Crystal, Space group, Case, experiment, Theory, Result
RuNiGe2, P21, at 4 GPa, -, DFT (PBE), DOS at E_F 0.149 states/eV per atom
Zr5AsPTe4, R3m, +1% biaxial strain in the (0001) plane, -, PBE+D3(BJ), volume per atom 23.3 Å³ per atom
YBi2O4Cl, P4/mmm, +0.75% biaxial strain in the (110) plane, -, PET-OMat-S+D3(BJ) (machine-learned potential), E_strain 0.904 meV/atom; average in-plane stress (σ_xx + σ_yy)/2 (tensile > 0) 1.168 GPa
tetragonal TiNbAl6, "P4/mmm, No. 123", -, -, DFT (PBE), DOS at E_F 0.281 states/eV per atom
TaNbN, P4/nmm, -, -, DFT (PBE), formation energy -0.70 eV per atom
hexagonal InS, "P-6m2, No. 187", +3% biaxial strain in the (0001) plane, -, PET-MAD-S 1.6+D3(BJ) (machine-learned potential), E_strain 14.09 meV/atom; average in-plane stress (σ_xx + σ_yy)/2 (tensile > 0) 2.634 GPa
orthorhombic GeZrO4, "Cmmm, No. 65", +2% uniaxial strain along [010], -, PBE0@PBE, calculated E_g (direct) 3.979 eV
MoS3, -, sheet, -, DFT (PBEsol), average nearest-neighbor distance ⟨d_NN⟩ 2.190 Å; distance between the outermost atomic planes 6.136 Å; cell length a 4.447 Å; cell parameter along the b axis 7.552 Å; average first-shell bond length around the S site 2.265 Å
LiInO2, P-6m2, -, "LiInO2 (tetragonal, I41/amd): band gap = 4.0 eV (powder, UV-vis diffuse reflectance)", HSE06@PBE, calculated VBM–CBM gap 1.97 eV
orthorhombic YVB4, "Pmmm, No. 47", -, -, PET-OMAD-S (machine-learned potential), "isotropic shear modulus μ (Hill approximation) 146.2 GPa; E_Hill 350.1 GPa; Poisson's ratio (Hill) 0.197; polycrystalline P-wave velocity 8.606 km/s; speed of sound (shear waves, polycrystal) 5.286 km/s; Debye temperature Θ_D from the average sound velocity 814.9 K"
hexagonal TiGaP, "P-62m, No. 189", -, -, MACE-MPA-0 (machine-learned potential), formation energy -0.55 eV per atom
triclinic Al12P6As3BiSb2, "P1, No. 1", -, -, HSEsol, calculated VBM–CBM gap 1.15 eV